## ZnInAsSe (R3m)
r2SCAN+rVV10 results
V/N: 25 A^3/atom

## Bi2Te3 (#62)
HSE06+D3 results
V/N: 32 A^3/atom
lab value: Bi2Te3 (R-3m): volume 33.95 Å³/atom (diffraction)